First-principles data

Q: What does PBE0@PBE give for a 2D slab of Hf2S6Zr (space group C2/m) (1 layer)?
A: The electron affinity (EA) is 4.5 eV.

Q: What does HSE06@PBE give for a (100) film of ZrO2 (about 10 Å thick, with S for the outermost O)?
A: The valence band maximum below the vacuum level is 7.2 eV.

Q: What does LDA give for the (001) surface of CuS2 (space group Pa-3) (8.6 Å film)?
A: The electron work function is 5.4 eV.

Q: What does HSE06@PBE give for GeO6Si2 (space group C2)?
A: The calculated maximum gap around the Fermi energy is 6.807 eV and the calculated highest occupied to lowest unoccupied eigenvalue gap is 6.807 eV.

Q: What does r2SCAN give for the BaCa8Sr (110) surface (space group P4/m) (18.6 Å film) (remark: doubtful: it includes the strain energy of another functional's geometry)?
A: The specific surface energy is 0.6 J/m2.

Task: estimate the LDA result for BrCl5Cs2Pb2 (space group I4/mmm).
Answer: effective mass of electrons 0.22 m_e

Q: What does PBEsol give for a (010) slab of brookite (O2Ti) (4.6 Å film)?
A: The mean NN distance is 1.823 Å, the geometric slab thickness excluding atomic radii is 3.916 Å and the shortest interatomic distance is 1.807 Å.

Task: estimate the PBEsol result for Au5CuSn6 (space group P-3m1) (remark: doubtful).
Answer: density of states N(E) averaged over approximately E_F ± 0.4 eV 0.324 states/eV per atom

Task: estimate the PBE result for the Fe2P-type Pd2Si (10-10) surface (22.4 Å film) (remark: doubtful: it includes the strain energy of another functional's geometry).
Answer: specific surface energy 1.5 J/m2

Task: estimate the PBE result for Ge4Mo3Si4Ta (space group I4mm).
Answer: D_calc 8.173 g cm⁻³, mean NN distance 2.659 Å, unit-cell parameter a 4.657 Å, c-axis lattice parameter 16.33 Å, average nearest-neighbor distance around Ta (CN = 10) 2.707 Å and average nearest-neighbor distance around Mo (CN = 10) 2.694 Å

Task: estimate the PBE+D3(BJ) result for S2Se2SnZr (space group P2/m).
Answer: average spacing between neighboring layers 5.893 Å

Task: estimate the PBEsol result for Na3Li2ReO6 (space group C2).
Answer: calculated maximum gap around the Fermi energy 2.207 eV and calculated highest occupied to lowest unoccupied eigenvalue gap 2.207 eV

Task: estimate the PBE result for O6PbSnTiZr (space group Pmm2).
Answer: formation energy per atom -2.4 eV per atom

Q: What does PET-OMat-S (machine-learned potential) give for the C49 HfSi2 (001) surface (space group Cmcm) (5.5 Å film)?
A: The specific surface energy is 1.6 J/m2.

Q: What does PBEsol give for the Au6Cu (11-20) surface (space group R-3m) (4.4 Å film) (remark: doubtful: it includes the strain energy of another functional's geometry)?
A: The specific surface energy is 1.6 J/m2.

As measured, Bi2S3 (bismuthinite, Pnma) has a density of 6.78 g/cm³.
Q: What does PBE+D3(BJ) give for Bi2S3 (space group R-3m)?
A: The unit-cell parameter a is 4.011 Å, the c-axis lattice parameter is 27.35 Å, the D_calc is 6.722 g cm⁻³, the mean NN distance is 2.777 Å and the average spacing between neighboring layers is 9.116 Å.

Q: What does PET-OMat-S (machine-learned potential) give for a P-for-Te substitution (P_Te) (site 3 of 8) in Mo3Te8Zr (space group Pm) (1 in 16) (remark: doubtful: it includes the strain energy of another functional's geometry)?
A: The energy of substitution is 0.3 eV.

In the lab, CuGaS2 (I-42d) shows a volume of 18.75 Å³/atom (diffraction).
Task: estimate the r2SCAN result for CuGaS2 (space group P4/mmm).
Answer: mean atomic volume 16 Å^3/atom

Q: What does r2SCAN give for the (11-20) surface of Zr2CS MAX phase (space group P63/mmc) (8.5 Å film) (remark: doubtful: it includes the strain energy of another functional's geometry)?
A: The specific surface energy is 2.4 J/m2.

Q: What does r2SCAN+rVV10 give for the BPd3 (001) surface (space group Pnma) (12.1 Å film)?
A: The electron work function is 5.0 eV.

Q: What does PBE give for the BCLi (11-20) surface (space group P63/mmc) (8.2 Å film)?
A: The calculated electronic band gap is 1.2 eV.

Task: estimate the r2SCAN result for the Ir2Si2TaZr (100) surface (space group Pmn21) (7.8 Å film).
Answer: specific surface energy 2.8 J/m2

Q: What does PBE give for CGeSi2 (space group Cm)?
A: The shortest interatomic distance is 1.916 Å.

Q: What does r2SCAN give for the O4TiZr (010) surface (space group P21/m) (5.8 Å film)?
A: The valence band maximum below the vacuum level is 7.8 eV.